Calculated properties

compound	symmetry	system	method	remark	result	lab value
B2AsBi	R3m	+1% uniaxial strain along [11-20]	r2SCAN	-	volume 17.2 Å³ per atom	-
tetragonal RuPd8	I4/mmm	-	r2SCAN	-	spin polarisation near the Fermi level -42.42 %; shear modulus (Hill average) 69.12 GPa; Young's modulus (Hill average) 184.4 GPa; elastic constant C11 294.8 GPa; elastic constant C12 103.5 GPa; elastic constant C13 156.9 GPa	-
trigonal HgZn5S5Se	P3m1	-	PBEsol	-	computed band gap 0.94 eV	-
hexagonal YRu3Si2	P6/mmm	+2% biaxial strain in the (10-10) plane	r2SCAN	-	lattice constant c 3.670 Å; density 7.609 g/cm³; mean distance to the nearest neighbour 2.547 Å; shortest distance from Si to its first shell of neighbours 2.420 Å; longest distance from Si to its first shell of neighbours 2.444 Å; strain normal to the (10-10) plane -1.847 %	-
monoclinic La5Si4	C2/m	-	PET-OMAD-S (machine-learned potential)	-	volume 25.6 Å³ per atom	La5Si4 (P41212): volume = 27.78 Å³/atom (diffraction)
trigonal NiAg2In3	P3m1	-	r2SCAN	-	volume 19.8 Å³ per atom	-
hcp Fe	P63/mmc	+2.4% shear strain between [11-20] and [1-100]	AM05	-	density of states within about 0.2 eV of the Fermi level 1.183 states/eV per atom; mean Fermi velocity 3.661 10⁵ m/s	-
Lu3Fe2Co6Ni	R-3m	-	r2SCAN	-	density of states within about 0.4 eV of the Fermi level 0.817 states/eV per atom; spin polarisation near the Fermi level -57.36 %; largest spin moment on one atom 2.753 μB	-
rhombohedral RuCo2Ni2Si10	R3m	+2.4% uniaxial strain along [0001]	r2SCAN	-	lattice constant a 3.753 Å; lattice constant c 48.80 Å; density 5.165 g/cm³; mean distance to the nearest neighbour 2.314 Å; shortest distance from Ru to its first shell of neighbours 2.404 Å; longest distance from Ru to its first shell of neighbours 2.587 Å	-
trigonal CoNiV2Sb4	P312	-	r2SCAN	-	density of states within about 0.4 eV of the Fermi level 0.714 states/eV per atom; spin polarisation near the Fermi level 20.46 %; largest spin moment on one atom 2.360 μB; energy relative to the P-3m1 order -31.60 meV/atom	-
bcc SF6	Im-3m	-	rev-vdW-DF2	doubtful: two programs disagree under rev-vdW-DF2	volume 14.0 Å³ per atom	SF6 (C2/m): volume = 12.64 Å³/atom (diffraction)
cubic VNi	Pm-3m	-	r2SCAN	-	volume 12.4 Å³ per atom	-